First-principles data

L12 InAg3 (ε = +1% along [111], all other strain components zero) was studied in HSE06, where its electronic DOS in a window of about ±0.2 eV centered on the Fermi energy equals 0.246 states/eV per atom and its mean carrier speed at the Fermi energy equals 14.16 10⁵ m/s.
Co2B [I4/mcm] was studied in WC, where its electronic DOS in a window of about ±0.2 eV centered on the Fermi energy equals 1.018 states/eV per atom, its spin polarization near EF equals -49.38 % and its maximum local spin moment equals 1.005 μB. Experimentally, it has an ordered moment of 0.8 μB (tetragonal CuAl2-type, for Co).
Sc5SbBi4 [Immm] was studied in PBEsol, where its electronic DOS in a window of about ±0.2 eV centered on the Fermi energy equals 0.204 states/eV per atom, its modulus of rigidity (Hill average) equals 33.96 GPa, its E_VRH equals 87.00 GPa, its νH equals 0.281, its longitudinal wave speed cL in a polycrystal equals 3.830 km/s and its isotropic aggregate VS equals 2.114 km/s.
Within HSE12s+SOC, Ga2ZnZr [P4/mmm] (under 1.5 GPa pressure) is found to have an electronic DOS in a window of about ±0.2 eV centered on the Fermi energy of 0.222 states/eV per atom and a mean carrier speed at the Fermi energy of 9.579 10⁵ m/s.